First-principles data

Within PBE+D3(BJ), SbGaAs$_{2}$ in P3m1 is found to have a formation energy of 0.06 eV per atom. alpha-aluminium was studied in PBE, where its volume equals 16.5 Å³ per atom. Measurements on it find a volume of 16.41 Å³/atom (diffraction). Within HSE06@PBE, ordered Ge$_{0.5}$Si$_{2.5}$N$_{4}$ in Pm (biaxially strained by -2.4% in the (010) plane, cell otherwise fixed) is found to have a theoretical band gap of 5.56 eV. Within PBE, LaY$_{2}$LuO$_{6}$ in Cm (biaxially strained by -0.75% in the (100) plane) is found to have an energy relative to the unstrained cell of 1.444 meV/atom and a mean in-plane stress, positive in tension of -2.008 GPa.